compound, symmetry, system, observed, functional, result
In₂O₅Zn₂, "P3̄m1, no. 164", -, -, TASK, theoretical lowest direct band-gap energy E_dir 2.456 eV
ordered Mg₀.₇₅Cd₀.₂₅O, "R3̄m, no. 166", -, -, DFT-HSE06, theoretical lowest direct band-gap energy E_dir 3.812 eV
RbAgC2, P42/mmc, on the lattice of CsAgC2, -, DFT-HSE06, theoretical lowest direct band-gap energy E_dir 3.929 eV; median optical excitation energy 7.809 eV
carbon dioxide, "Pbcn, no. 60", at 3 GPa, -, DFT (LDA), theoretical lowest direct band-gap energy E_dir 6.617 eV
2H-cesium nickel fluoride, -, ferromagnetic (0001) planes stacked antiferromagnetically, "CsNiF3 (P63/mmc): ordered moment 2.26 μB (for Ni, neutron diffraction)", SCAN0, theoretical lowest direct band-gap energy E_dir 8.339 eV; largest single-site spin moment (m_max) 1.809 μB
Mg2SiO4, P-3m1, "-2.25% uniaxial strain along [1-100], other dimensions held", "unstrained Mg2SiO4 (forsterite, Pnma): band gap 8.8 eV", DFT (LDA), theoretical lowest direct band-gap energy E_dir 4.932 eV
Ca2BiPO6, Cmc21, -, -, mBJ, theoretical lowest direct band-gap energy E_dir 4.855 eV
monoclinic AgCNS, -, -0.5% equibiaxial strain in (100), -, DFT-HSE06, theoretical lowest direct band-gap energy E_dir 3.812 eV